DFT results

DFT-LDA predicts that KBa2BiO5 (Immm) has a volume per atom of 18.0 Å^3/atom.

r²SCAN gives SrMgSi3 (I-4m2, No. 119) a formation energy per atom of -0.15 eV/atom.

DFT-LDA gives yttrium oxyiodide (R-3m, No. 166) a calculated energy gap of 1.97 eV.

r²SCAN gives In3Ga2N5 (R3m) a formation energy per atom of -0.23 eV/atom.

AFQMC gives 3R-silver indium oxide an atomisation energy per atom of 3.996 eV/atom.

MS-PBEl gives gallium vanadate (I41/amd, No. 141) (pressure: 6 GPa) a volume per atom of 10.8 Å^3/atom.

HSE gives zinc-blende BP (F-43m) (-1% uniaxial strain along [110]) a calculated Eg (direct) of 4.183 eV. Measurements on BP (F-43m) find a smallest direct gap of 4.25 eV (film, photo- and electroreflectance).

SevenNet-0 (machine-learned potential) predicts that YAuInGa4 (P4/mmm, No. 123) has a formation energy per atom of -0.40 eV/atom.

r²SCAN gives TaPtAl (F-43m) (-2.4% uniaxial strain along [110]) a volume per atom of 18.1 Å^3/atom.

optB88-vdW predicts that La2Rh (R-3m) (remark: without LO-TO splitting) has a top zone-centre optical mode of 130 cm⁻¹.

vdW-DF-C09 gives NiB (I41/amd) a density of electronic states g(E) within roughly 0.2 eV on either side of the Fermi level of 0.581 states/eV per atom.

r²SCAN gives SrCaZnTeO6 (Cm) an average electron effective mass of 0.41 m₀.